DFT results

Within LDA, hexagonal tungsten molybdenum selenide WMoSe4 in P-6m2 is found to have a calculated minimum direct energy gap of 1.319 eV. In the lab, WMoSe4 (alloy, P63/mmc) shows a smallest direct gap of 1.6 eV (80 K, reflectance).
tetragonal Si2GeSn in P-4m2 (biaxial ε∥ = -1.5%, (001) plane) was studied in LDA (remark: doubtful: the gap is so narrow that the bands may be crossed or inverted), where its calculated minimum direct energy gap equals 0.193 eV.
Mg2AsBr in R3m (at 4 GPa) was studied in LDA (remark: doubtful: the gap is so narrow that the bands may be crossed or inverted), where its calculated minimum direct energy gap equals 0.038 eV.
hexagonal indium nitride InN in P6_3/mmc was studied in HSE06, where its calculated minimum direct energy gap equals 0.418 eV. Experiment gives InN (P63mc) a band gap of 0.7 eV (approximate).
Within HSE06@PBE, tetragonal Y3Si6N11 in P4bm (biaxial ε∥ = -2.25%, (110) plane) is found to have a calculated minimum direct energy gap of 4.618 eV.
Within PBEsol, monoclinic hafnium titanium oxide HfTiO4 in C2/m (biaxial ε∥ = -2.4%, (001) plane) is found to have a calculated minimum direct energy gap of 3.097 eV.
monoclinic In3Al3PAs5 in Cm (-3% uniaxial strain parallel to [001]) was studied in HSE06@PBE, where its calculated minimum direct energy gap equals 1.412 eV.
rhombohedral Cd2GeSiO6 in R3 (+0.8% uniaxial strain parallel to [0001]) was studied in LDA, where its calculated minimum direct energy gap equals 2.131 eV.
Within PBE+D3(BJ), 2H epsilon-GaSe (uniaxially strained by +2.4% along [11-20], zero transverse strain) is found to have a calculated minimum direct energy gap of 0.547 eV. As measured, unstrained GaSe (ε, P-6m2) has a smallest direct gap of 2.03 eV (single crystal, 300 K, from excitonic lineshape fit to absorption edge, E perpendicular to c, optical absorption).
Within HSE03, a 2D sheet of MoSeTe (remark: doubtful: the step to a band edge, which was taken from another method's bands, may not hold here) is found to have a calculated minimum direct energy gap of 0.397 eV.
Within HSE06@PBE, In4TeSe2S in P3m1 is found to have a calculated minimum direct energy gap of 0.746 eV.
trigonal Al3PAs2 in P3m1 was studied in PW91, where its calculated minimum direct energy gap equals 2.161 eV.
tetragonal In2AlAsSb2 in I-4m2 was studied in PBE (remark: doubtful: the gap is so narrow that the bands may be crossed or inverted), where its calculated minimum direct energy gap equals 0.101 eV.
hexagonal BAs in P-6m2 was studied in LDA, where its calculated minimum direct energy gap equals 0.594 eV. In experiments on BAs (F-43m), the smallest direct gap is 4.12 eV (298 K, ellipsometry).
C in Ia-3 (+2.4% biaxial strain in the (110) plane) was studied in GW (G₀W₀@PBE), where its calculated minimum direct energy gap equals 3.724 eV. As measured, unstrained C (diamond, Fd-3m) has a smallest direct gap of 7.4 eV (single crystal, 300 K, type IIa, optical).
trigonal Al4PAs3 in P3m1 was studied in HSE06@PBE, where its calculated minimum direct energy gap equals 2.453 eV.
rhombohedral HfZrNi2Sn2 intermetallic in R3m was studied in GW (G₀W₀@PBE), where its calculated minimum direct energy gap equals 1.130 eV.
Within PBEsol, tetragonal lead aluminum zirconium oxide PbAl2ZrO6 in I-42m is found to have a calculated minimum direct energy gap of 2.857 eV.
orthorhombic bismuth aluminum oxide Bi3AlO6 in Imm2 was studied in r2SCAN+D3(BJ)-ATM, where its calculated minimum direct energy gap equals 2.012 eV.
Within HSE06@PBE, hexagonal InGaO3 in P63/mmc (+1.5% uniaxial strain along [0001]) is found to have a calculated minimum direct energy gap of 3.312 eV. In experiments on unstrained InGaO3 (β-Ga2O3 type, C2/m), the band gap is 3.3 eV (approximate).
Within PBE+D3(BJ), In3AlPAs3 in R3m (+0.75% biaxial strain in the (0001) plane) is found to have a calculated minimum direct energy gap of 0.406 eV.
Within revPBE, a 2D sheet of InAsSTe2 (using the InSbSTe2 cell parameters) is found to have a calculated minimum direct energy gap of 0.603 eV.
orthorhombic SnSe in Pnma was studied in HSE06@PBE (remark: doubtful: the k-points may have missed a band edge, or a crossing of bands), where its calculated minimum direct energy gap equals 1.248 eV. Measurements on it find a smallest direct gap of 1.05 eV (orthorhombic layered Pmcn, 300 K, polarised white-light reflection/transmission).
Within HSE06@PBE, trigonal Cd5Zn3S7Se in P3m1 is found to have a calculated minimum direct energy gap of 1.500 eV.